According to HSE06 hybrid DFT, Rb3K3OTe2 [Fmm2] has a theoretical band-gap energy of 2.08 eV.

According to DFT-LDA, calcium hafnium oxide (CaHfO3) [Cmcm] has a theoretical band-gap energy of 2.95 eV.

At the HSE06 hybrid DFT level, PbGe3Si [Imm2] (-3% uniaxial deformation along [010]) shows a volume per atom of 25.0 Å³ per atom.

At the rMS-RPBEl level, the Ba-Ir-Ni-Cu compound BaIrNiCu [R3m] shows a volume per atom of 21.1 Å³ per atom.

At the r2SCAN meta-GGA level, Ag4SnBi [P4/mmm] shows a density of 10.04 g cm⁻³, an average nearest-neighbor distance ⟨dNN⟩ of 2.940 Å, a unit-cell parameter a of 3.703 Å, a unit cell dimension c of 9.159 Å and a mean bond length between the Bi site and its 10 nearest neighbours of 3.117 Å.

At the GGA-PBEsol level, ruthenium rhodium phosphide (RuRhP) [F-43m] shows an electronic density of states near the Fermi level (within about 0.2 eV) of 0.961 states/eV per atom, a mean Fermi velocity ⟨vF⟩ of 4.698 10⁵ m/s, a Hill shear modulus of 80.19 GPa, a Hill-averaged Young's modulus of 218.3 GPa, a C11 of 500.6 GPa and a C12 of 143.4 GPa.

According to GGA-PBEsol, the Ni-In compound NiIn2 [Fm-3m] (+2% biaxial strain parallel to (001)) has a theoretical band-gap energy of 0.00 eV.

In the lab, GaN (P63mc) shows a volume of 11.52 Å³/atom (diffraction). At the GFN1-xTB (tight binding) level, wurtzite GaN [P63mc] shows a volume per atom of 13.0 Å³ per atom.